Computed values

Crystal	Space group	Case	Functional	Remark	Result	observed
tetragonal UPdSb2	P4/nmm	-	PBEsol+SOC	-	density of states within about 0.4 eV of the Fermi energy 1.458 states/eV per atom; maximum spin magnetic moment on a single atom 1.427 μ_B; maximum on-site orbital magnetic moment (absolute value) 2.458 μ_B	-
rhombohedral CrWO3	R-3c	-	r²SCAN	-	V/N 11.3 Å^3/atom	-
Sc2PdNi3Al2	P3m1	-	PET-OMat-S (machine-learned potential)	without LO-TO splitting	highest optical phonon frequency at Γ 333 1/cm	-
trigonal RaBi2O6	P-31m	same cell size and shape as RaSb2O6	GGA-PBEsol	-	conduction-band effective mass 0.39 mₑ	-
hexagonal BaMoSe3	P63/mmc	under 3 GPa	r²SCAN	-	density of states within about 0.2 eV of the Fermi energy 0.385 states/eV per atom; spin polarization near EF 65.23 %; maximum spin magnetic moment on a single atom 1.345 μ_B	-
rhombohedral PdNi6	R-3m	same cell size and shape as FeNi6	r²SCAN	-	mean nearest-neighbour distance 2.424 angstrom; mean distance d_avg of the 12 nearest atoms from the Pd site 2.546 angstrom	-
C4H8CuN2O4	P21/c	-	rVV10	-	V/N 8.3 Å^3/atom	volume = 8.43 Å³/atom (298 K, diffraction)
hexagonal KBaAs	P-62m	-	N12	-	B0 24 GPa	-